Simulation summary

compound	space group	case	theory	remark	result	measured
InGa<sub>6</sub>P<sub>7</sub>	R3, rhombohedral	-	r2SCAN+SOC	-	calculated minimum direct band gap 2.033 eV	-
Zn<sub>2</sub>In<sub>2</sub>As<sub>2</sub>SeS	Pm, monoclinic	+2.25% shear deformation between [100] and [010]	rSCAN	-	calculated minimum direct band gap 0.487 eV	-
Ba<sub>3</sub>ZrTi<sub>2</sub>O<sub>9</sub>	P-3m1, trigonal	-	DD-RSH-CAM	-	calculated minimum direct band gap 4.744 eV	-
Ga2F3	C2/m	-	HSE06	-	calculated minimum direct band gap 3.758 eV	-
Y<sub>2</sub>ScInN<sub>4</sub>	I-4m2, tetragonal	-	HSE06	-	calculated minimum direct band gap 1.880 eV; median photon energy hν for optical transitions 6.074 eV	-
PbIn<sub>2</sub>SnO<sub>6</sub>	R-3, rhombohedral	-	HSE06	-	calculated minimum direct band gap 3.156 eV	-
KLiCrO<sub>4</sub>	I-4, tetragonal	-	HSE06	-	calculated minimum direct band gap 4.676 eV; hole effective mass (harmonic mean over directions) 5.547 mₑ	-
AuCl3	P21/c	-	M08-HX	-	calculated minimum direct band gap 5.252 eV; median photon energy hν for optical transitions 11.24 eV	-
CaInAlSe<sub>4</sub>	I-4, tetragonal	+2% equibiaxial strain in (100), other strain components zero	PBEsol	-	calculated minimum direct band gap 2.268 eV	-
LiLa2TaO6	P21/c	-	DD-RSH-CAM	-	calculated minimum direct band gap 6.973 eV	-
BaSrCu2O8	P1	-	GW (G0W0@r2SCAN)	-	calculated minimum direct band gap 2.115 eV	-
CdZnSSe	P6<sub>3</sub>mc, hexagonal	-	HSE06	-	calculated minimum direct band gap 2.246 eV; median photon energy hν for optical transitions 6.857 eV	Cd0.5Zn0.5S0.5Se0.5 (wurtzite, P63mc): band gap = 2.45 eV (film, 300 K, optical transmission)
BeHg3S4	R3m	-	OFR2	doubtful: the gap is so narrow that the bands may be crossed or inverted	calculated minimum direct band gap 0.124 eV	-
As<sub>2</sub>SSe<sub>2</sub>	R-3m, rhombohedral	under 2 GPa pressure	N12-SX	-	calculated minimum direct band gap 0.701 eV	-
Y3GaO6	Cmc21	-1% biaxial strain in the (001) plane	HSE06	-	calculated minimum direct band gap 5.735 eV; energy difference ΔE with respect to the unstrained lattice 2.583 meV per atom; mean in-plane stress σ<sub>∥</sub> (positive = tensile) -2.967 GPa	unstrained Y3GaO6 (Cmc21): band gap = 5.49 eV (powder, UV-visible absorption)
KCoO<sub>2</sub>	R-3m, rhombohedral	-	LDA	-	calculated minimum direct band gap 0.990 eV	-